Computed values

crystal	space group	method	remark	volume [A^3/atom]	experimental value
Ti2NbVO8	P1	PET-OMat-S (machine-learned potential)	-	11.3	-
Ni2Si	Fmmm	PET-OMat-S (machine-learned potential)	-	10.9	Ni2Si (P63/mmc): volume = 10.22 Å³/atom (diffraction)
TiW3Cu4	I4mm	PBE	-	14.4	-
SnPbSi2O8	Pm	r2SCAN	-	10.3	-
Ga2ScAlO6	P1	PBEsol	-	10.8	-
LaRhSi3	I4mm	MACE-MPA-0 (machine-learned potential)	-	18.3	-
ZrI4	P2/c	PET-MAD-S 1.6+D3(BJ) (machine-learned potential)	-	40.2	-
YTaO4	P21	PBEsol	-	11.7	YTaO4 (P2/c): volume = 12.21 Å³/atom (diffraction)
rock-salt SrS	-	PET-MAD-S 1.6 (machine-learned potential)	-	27.7	volume = 27.27 Å³/atom (diffraction)
α-TiBr3	-	PBE+D3(BJ)	-	26.5	volume = 28.21 Å³/atom (diffraction)
rock-salt HfN	-	PBEsol	-	11.4	volume = 11.53 Å³/atom (diffraction)
In4P3N	P-43m	PET-OMAD-S (machine-learned potential)	-	22.6	-
Ta2NbW3	Pm	PBE	-	17.0	-
Ag	Fm-3m	revPBE	-	18.4	volume = 17.06 Å³/atom (diffraction)
β-Lu2Si2O7	-	SevenNet-l3i5 (machine-learned potential)	-	12.7	volume = 12.51 Å³/atom (293 K, diffraction)
ZrTiO4	P21/m	PBEsol	-	18.6	-
Mg3Zn3SSe5	Cm	PET-MAD-S 1.6 (machine-learned potential)	-	23.9	-
AlInSbBi	Pmm2	optB88-vdW	-	30.1	-
AlIn5WO12	P1	PBEsol	-	11.9	-
ordered Sn0.75Si0.25O2	C2/m	r2SCAN+D3(BJ)	-	10.8	-
CoAl3	P4/mmm	CHGNet 0.3.0 (machine-learned potential)	doubtful: it relaxed to a cell whose proportions differ from the given one's by over 8%	14.1	-
Cd3TeSe2	Cm	PBEsol	-	30.2	-
matlockite-type BaFCl	P4/nmm	SevenNet-l3i5 (machine-learned potential)	-	24.3	volume = 23.25 Å³/atom (diffraction)
ordered Si0.5Sn0.5	C2/m	GFN1-xTB (tight binding)	-	27.4	-
Na3LiH8O4Cl4	C2/m	SevenNet-0 (machine-learned potential)	-	13.7	-
TiW3	Cmmm	PBEsol	-	15.6	-
cubic perovskite KTaO3	-	PBEsol	-	12.7	volume = 12.69 Å³/atom (298 K, diffraction)
YAl2N3	P21/m	SevenNet-l3i5+D3(BJ) (machine-learned potential)	-	10.6	-
ordered Zr0.5Ti0.5NI	Pmm2	MACE-MPA-0+D3(BJ) (machine-learned potential)	-	22.6	-
ordered Ga0.5Al0.5As	P3m1	PET-MAD-S 1.6 (machine-learned potential)	-	22.9	-
Hf2ZrWC4	C2/m	PET-MAD-S 1.6 (machine-learned potential)	-	12.0	-
vacancy-ordered double perovskite Rb2PdCl6	-	MACE-MPA-0 (machine-learned potential)	-	29.8	volume = 27.69 Å³/atom (diffraction)